First-principles data

We ran DFT (PBE) on MgVP2 [P63/mmc] and found that its V/N is 16 Å^3/atom.
When Sc₂In₂AlGaN₆ [Cm, no. 8] (m/n superlattice, m = 2, n = 2) is calculated with DFT (PBE), the V/N is 14 Å^3/atom.
When Zr₂TaTiSi₄ [Pm, no. 6] (m/n superlattice, m = 2, n = 2) is calculated with DFT (PBE), the ΔEf is -0.8 eV per atom.
When PbZrO₃ [P4mm, no. 99] is calculated with DFT (PBE), the harmonic mean of the directional hole effective masses is 0.572 m_0.
When Sn2GeSiO8 [I-4] is calculated with AM05, the electron effective mass m* is 0.20 m_0.
When TiTaRu2 [P4/mmm] is calculated with DFT (PBE) (remark: doubtful), the density of electronic states g(E) within roughly 0.4 eV on either side of the Fermi level is 0.763 states/eV per atom.
When a free-standing 2D crystal of CaCl₂ (bilayer, parallel stacking, Cl above subsurface Cl) is calculated with optB88-vdW, the interlayer binding energy Eb of the two sheets is 0.245 J/m².
When ZrSnS2Se2 [P3m1] is calculated with rev-vdW-DF2, the electron effective mass m* is 0.49 m_0.
We ran DFT (PBE) on Fe₂CoAg [Pmmm, no. 47] and found that its a-axis length is 2.750 angstrom, its b-axis lattice constant is 3.450 angstrom, its unit cell dimension c is 5.597 angstrom, its mass density is 8.708 g/cc, its average nearest-neighbor distance ⟨dNN⟩ is 2.478 angstrom and its average distance from Ag to its 12 nearest neighbors is 2.753 angstrom.
When HfTiB₂ [Pmc2₁, no. 26] is calculated with PET-MAD-S 1.6 (machine-learned potential), the V/N is 12 Å^3/atom.
In experiments on GaSb (F-43m), the shear modulus is 34.2 GPa (isotropic average of measured elastic constants), the Young's modulus is 88 GPa (zincblende, isotropic polycrystal average), the C11 is 88.3 GPa (300 K), the C12 is 40.23 GPa (single crystal, 300 K), the C44 is 43.22 GPa (cubic) and the Poisson's ratio is 0.31 (zincblende). When zinc-blende GaSb [F-43m] is calculated with PET-OMAD-S (machine-learned potential), the isotropic shear modulus μ (Hill approximation) is 26.07 GPa, the Young's modulus E in the Hill approximation is 66.22 GPa, the second-order elastic constant C11 is 70.71 GPa, the second-order elastic constant C12 is 36.60 GPa, the second-order elastic constant C44 is 34.65 GPa and the Poisson's ratio (Voigt–Reuss–Hill average) is 0.270.
We ran DFT-LDA on TiWC [P3m1, no. 156] and found that its ΔEf is -0.5 eV per atom.
We ran r2SCAN meta-GGA on LiLaCdAs2 [Pmmm] and found that its a-axis length is 4.110 angstrom, its b-axis lattice constant is 4.168 angstrom, its unit cell dimension c is 6.396 angstrom, its mass density is 6.184 g/cc, its average nearest-neighbor distance ⟨dNN⟩ is 2.829 angstrom and its average distance from As to its 5 nearest neighbors is 2.761 angstrom.
When Al3PSbAs [Pmm2] (2 + 2 superlattice) is calculated with PBE0@PBE, the calculated electronic band gap is 2.2 eV.
When Ag₂CuAl [P4/mmm, no. 123] is calculated with EAM (force field), the bulk modulus B is 123 GPa.
Measurements on NiSi2 (Fm-3m) find a volume of 13.17 Å³/atom (diffraction). We ran DFT (PBEsol) on NiSi2 [Fm-3m] and found that its V/N is 13 Å^3/atom.